r²SCANh predicts that Li2ZnS2 (P3m1, trigonal) has a computed energy gap of 3.40 eV.

DFT (r2SCAN) predicts that K2NpO4 (I4/mmm) has an elastic shear modulus of 31 GPa and an E of 80 GPa.

DFT (PBE) gives barium manganese niobate (Ba3MnNb2O9) (P-3m1, trigonal) a net magnetization of 0.00 μB per atom. Measurements on it find a saturation moment per atom of 0.3267 μB (polycrystal, in a saturating field, 1.5 K, dc magnetization up to 35 T).

hybrid DFT (HSE06) gives ordered Cd0.2Zn0.8Te (R3m, rhombohedral) a computed minimum direct energy gap of 1.85 eV.

r²SCAN+rVV10 predicts that gadolinium oxychloride (GdOCl) (R-3m, rhombohedral) has a maximum local moment m_max of 6.86 Bohr magnetons, a spontaneous magnetization of 0.00 T and a ferromagnetic stabilization energy relative to the lowest competing magnetic order of -4 meV per magnetic atom.

DFT (PBE) gives potassium tetrachloroborate (KBCl4) (I-42m, tetragonal) a heat of formation of -1.38 eV per atom.

r²SCAN+U predicts that BaMnAsF (P4/nmm, tetragonal) has a density of 5.31 g/cc.

vdW-DF-cx predicts that TlCaI3 (R3c, rhombohedral) has a heat of formation of -1.20 eV per atom.